Simulation summary

Formula & Symmetry & measured & Method & Volume per atom [Å3/atom] \\
\hline
wurtz-stannite GaCd2AgS4 & - & volume = 23.30 Å³/atom (293 K, diffraction) & DFT-PBE & 24.1 \\
In2BP3O12 & P63/m & volume = 12.42 Å³/atom (293 K, diffraction) & PBE+D3 & 12.8 \\